DFT-LDA run on lead tin sulfide PbSnS2 (space group P21/m), two-dimensional (2D) nanosheet, 2L finished: IP = 4.3 eV
PBE+D3(BJ) run on (110)-oriented In2O7Si2 surface (space group C2/m), film thickness 15.6 Å finished: IP = 7.4 eV
rev-vdW-DF2 run on B3NP2 (space group Cmcm), two-dimensional (2D) nanosheet, 1-layer finished: IP = 4.6 eV
PBE0@PBE run on MgZnO2 (space group R-3m), (11-20) surface, 9.1 Å film finished: IP = 6.7 eV
DFT (PBE) run on (110)-oriented chalcopyrite-type CuInTe2 surface, film thickness 4.3 Å finished: IP = 4.7 eV
r²SCAN+D3(BJ) run on manganese bismuth telluride MnBi2Te4 (space group R-3m), two-dimensional (2D) nanosheet, 1-layer finished: IP = 5.0 eV
DFT (PBE) run on indium gallium aluminum phosphide InGaAl2P4 (space group Cm), (010) facet, film thickness 9.9 Å finished: IP = 5.5 eV
DFT-LDA run on (11-20)-oriented Al2PSb surface (space group P3m1), film thickness 18.4 Å finished: IP = 4.8 eV
MS2 run on BN, V_B[0] in a sheet, 32-site supercell finished: IP = 5.9 eV
DFT (PBE) run on GeO2 (space group Pa-3), (001) surface, 7.1 Å film finished: IP = 7.9 eV
HSE06@PBE run on (010)-oriented monoclinic Ga2Se3 surface, film thickness 18.0 Å finished: IP = 6.0 eV
DFT (PBE) run on InAlN2 (space group P3m1), (11-20) surface, 8.3 Å film finished: IP = 5.3 eV
PBE+D3 run on Ga4AlP5, (100) film, about 9 Å thick ({310} on the underlying cubic axes), with B for the outermost Ga finished: IP = 5.6 eV
DFT (r2SCAN) run on CdH2O2 (space group P-3m1), sheet, 3 layers finished: IP = 4.5 eV
DFT (r2SCAN) run on CsCd4As3 (space group R-3m), (11-20) surface, 11.2 Å film finished: IP = 4.0 eV
DFT (PBE) run on Ga4SeS3, sheet (remark: doubtful) finished: IP = 6.1 eV
DFT (PBEsol) run on yttrium tantalum oxide YTaO4 (space group P21), (100) facet, film thickness 5.1 Å finished: IP = 6.8 eV
DFT (PBEsol) run on (110)-oriented tetragonal rutile O2Sn surface, film thickness 13.5 Å finished: IP = 7.6 eV; vs expt.: O2Sn (rutile, P42/mnm): ionisation energy = 8.5 eV
PBE+D3(BJ) run on Ga2Al3As4Sb (space group R3m), (11-20) surface, 6.2 Å film finished: IP = 5.0 eV
rev-vdW-DF2 run on WMoO6 (space group Pm), sheet, 2 layers (remark: doubtful) finished: IP = 9.0 eV
PBE0@PBE run on aluminum nitride AlN, (10-10) facet, film thickness 8.1 Å finished: IP = 7.0 eV; vs expt.: AlN (P63mc): ionisation energy = 9.5 eV (air-exposed epitaxial film, unchanged after sputter and anneal, synchrotron ARUPS)
PBE+D3(BJ) run on tetragonal OSn, two-dimensional (2D) nanosheet, 1-layer finished: IP = 5.4 eV; vs expt.: OSn (P4/nmm): ionisation energy = 4.65 eV (film, p-type, measured in air, photoelectron spectroscopy in air)
PBE+D3(BJ) run on monoclinic InSe (space group C2/m), sheet, 3 layers finished: IP = 5.5 eV
DFT (PBE) run on bismuth antimonide BiSb (space group P21/m), (010) facet, film thickness 4.5 Å finished: IP = 4.2 eV